Computed values

We ran DFT (PBE) on Hf4ZrC5 (I4/mmm) (-1.5% biaxial strain in the (001) plane) and found that its perpendicular strain ε<sub>⊥</sub> along the (001) normal is 0.634 %. Measurements on unstrained SiC (27R, R3m) find a = 3.073, c = 67.86 Å and a density of 3.21 g/cm³. We ran DFT (PBEsol) on 27R-silicon carbide (R3m, No. 160) (uniaxial strain ∥ [1-100]: +2.4%) and found that its cell parameter a is 3.130 Å, its lattice constant c is 67.85 Å, its mass per unit volume is 3.169 g cm⁻³, its mean distance to the closest neighbouring atom is 1.891 Å, its shortest Si–neighbor distance in the first coordination shell is 1.890 Å and its largest Si–ligand distance in the first coordination shell is 1.912 Å. Experiment gives Si0.5Ge0.5 (alloy, amorphous) an optical gap of 1.45 eV (film, hydrogenated a-Si,Ge:H, about 50 at.% Ge, glow discharge, Tauc plot). When SiGe (P3m1) (+3% biaxial strain in the (0001) plane, other dimensions held) is calculated with hybrid DFT (HSE06), the calculated energy band gap is 0.64 eV. When NaBaZrBiO<sub>6</sub> (F-43m, No. 216) (+2.4% biaxial (001) strain at constant perpendicular cell length) is calculated with PET-MAD-S 1.6+D3(BJ) (machine-learned potential), the elastic strain energy is 18.01 meV atom⁻¹ and the average in-plane stress (σ<sub>xx</sub> + σ<sub>yy</sub>)/2 (tensile > 0) is 7.884 GPa. We ran SevenNet-0 (machine-learned potential) on the Ta-Nb-Mn compound TaNbMn<sub>4</sub> (F-43m, No. 216) and found that its bulk modulus B<sub>0</sub> is 198 GPa. Measurements on unstrained MgI2 (P-3m1) find a volume of 34.18 Å³/atom (150 K, diffraction). We ran r2SCAN+rVV10 on CdI2-type magnesium iodide (P-3m1, No. 164) (biaxially strained by +0.8% in the (0001) plane) and found that its volume per atom is 34.7 Å3/atom. We ran HSEsol on a two-dimensional crystal of Ga<sub>4</sub>Se<sub>3</sub>S (biaxial in-plane strain ε = -1%) and found that its ionisation energy is 6.60 eV. When CoAl (Pm-3m) is measured, the formation enthalpy is -108 kJ/mol. We ran revTPSS on B2 cobalt aluminide (Pm-3m, No. 221) and found that its formation enthalpy is -0.61 eV/atom. When ZrMoSe<sub>3</sub>Te (P3m1, No. 156) (-2.4% biaxial (0001) strain at constant perpendicular cell length) is calculated with DFT (r2SCAN), the density of states within about 0.2 eV of the Fermi energy is 0.431 states/eV per atom. We ran rev-vdW-DF2 on the lead tin chloride PbSnCl<sub>4</sub> (P4/nmm, No. 129) and found that its calculated direct gap E<sub>g</sub>,dir is 2.260 eV. We ran DFT (r2SCAN) on the In-Cu compound InCu<sub>2</sub> (P-3m1, No. 164) and found that its mass per unit volume is 8.555 g cm⁻³, its mean distance to the closest neighbouring atom is 2.589 Å, its cell parameter a is 2.949 Å, its lattice constant c is 6.236 Å and its average distance from the In site to its 12 nearest neighbors is 2.869 Å. When the titanium iron tin carbide Ti<sub>2</sub>Fe<sub>4</sub>SnC (P4/mmm, No. 123) (at 8 GPa) is calculated with PET-OMat-S (machine-learned potential), the volume per atom is 11.5 Å3/atom. When Sr<sub>2</sub>Pd<sub>4</sub>As<sub>2</sub>SbP (P4mm, No. 99) (biaxially strained by +0.8% in the (100) plane) is calculated with DFT (r2SCAN), the volume per atom is 20.5 Å3/atom. When the scandium indium aluminum nitride Sc<sub>2</sub>InAl<sub>2</sub>N<sub>5</sub> (R-3m, No. 166) (+3% shear, axes [11-20] and [1-100]) is calculated with DFT (PBE), the reciprocal of the direction-averaged inverse hole effective mass is 0.725 m_0, the elastic strain energy is 4.214 meV atom⁻¹ and the shear component of the stress tensor is 4.242 GPa. When the Fe-Pt-Pd compound Fe<sub>2</sub>PtPd (P4/mmm, No. 123) (collinear AFM, moments changing sign from one (100) plane to the next) is calculated with DFT (PBE), the net magnetization is 0.00 μB/atom. We ran PW91 on bismuth oxyselenide (Bi<sub>2</sub>O<sub>2</sub>Se) (I4/mmm, No. 139) and found that its calculated energy band gap is 0.39 eV. When the manganese niobium silicide MnNbSi<sub>2</sub> (P2<sub>1</sub>, No. 4) (uniaxial strain ∥ [010]: +0.8%) is calculated with DFT (PBEsol), the net magnetization is 0.26 μB/atom. When the lanthanum scandium aluminum oxide LaScAl<sub>2</sub>O<sub>6</sub> (P-3m1, No. 164) is calculated with DFT (PBE), the m<sub>e</sub>* is 0.41 m_0. When the niobium tungsten silicide NbWSi<sub>4</sub> (P2<sub>1</sub>/m, No. 11) (biaxially strained by +2.4% in the (001) plane) is calculated with MACE-MPA-0 (machine-learned potential), the volume per atom is 14.5 Å3/atom. We ran DFT (PBEsol) on the cobalt nickel silicide CoNi<sub>2</sub>Si<sub>6</sub> (P-3m1, No. 164) and found that its formation enthalpy is -0.52 eV/atom. We ran DFT (PBEsol) on Au2O3I (R-3m) (at 8 GPa) and found that its density of states within about 0.4 eV of the Fermi energy is 0.679 states/eV per atom. When K3LiCr2O8 (P-3m1) is calculated with PET-OMat-S+D3(BJ) (machine-learned potential) (remark: without LO-TO splitting), the highest Γ-point phonon frequency is 961 cm⁻¹. When AlB<sub>3</sub>As<sub>4</sub> (Pmm2, No. 25) (at 1 GPa) is calculated with PBE+D3(BJ), the cell parameter a is 3.507 Å, the b lattice parameter is 6.704 Å, the lattice constant c is 6.250 Å, the mass per unit volume is 4.058 g cm⁻³, the mean distance to the closest neighbouring atom is 2.007 Å and the average distance from the As site to its first coordination shell is 2.008 Å. When Ba2ScNbO6 (Pmm2) (+1.2% biaxial strain in the (010) plane) is calculated with DFT (PBEsol), the elastic strain energy is 3.192 meV atom⁻¹ and the average in-plane stress (σ<sub>xx</sub> + σ<sub>yy</sub>)/2 (tensile > 0) is 3.147 GPa. We ran PW91 on Si<sub>8</sub>C<sub>5</sub>Ge<sub>3</sub> (Pm, No. 6) (at 20 GPa) and found that its calculated energy band gap is 0.00 eV. We ran WC on the aluminum indium oxide AlIn<sub>3</sub>O<sub>6</sub> (R3, No. 146) and found that its m<sub>e</sub>* is 0.18 m_0. When RuIrO4 (Cmmm) is calculated with DFT (PBEsol) (remark: without LO-TO splitting), the highest Γ-point phonon frequency is 722 cm⁻¹. We ran DFT (PBEsol) on Ba2ZrTiO6 (Pmm2) (at 6 GPa) (remark: doubtful) and found that its reciprocal of the direction-averaged inverse hole effective mass is 1.186 m_0. When a sheet of Sb3InSe2Te4 (+0.75% uniaxial strain in its plane, at right angles to a shortest lattice vector) is calculated with HSE06@PBE, the calculated energy band gap is 0.88 eV. When the lanthanum lutetium aluminum oxide LaLuAl<sub>2</sub>O<sub>6</sub> (P-3m1, No. 164) (+2.25% biaxial (11-20) strain at constant perpendicular cell length) is calculated with DFT (PBE), the reciprocal of the direction-averaged inverse hole effective mass is 1.886 m_0, the elastic strain energy is 13.58 meV atom⁻¹ and the average in-plane stress (σ<sub>xx</sub> + σ<sub>yy</sub>)/2 (tensile > 0) is 7.480 GPa. When the In-Sn compound In<sub>2</sub>Sn (Fm-3m, No. 225) (cell parameters taken from Mg<sub>2</sub>Sn) is calculated with optB86b-vdW (remark: without LO-TO splitting), the highest Γ-point phonon frequency is 143 cm⁻¹. We ran DFT (PBE) on KLaTi2O6 (P4/mmm) (+3% biaxial strain in the (100) plane, other dimensions held) (remark: doubtful) and found that its m<sub>e</sub>* is 0.60 m_0.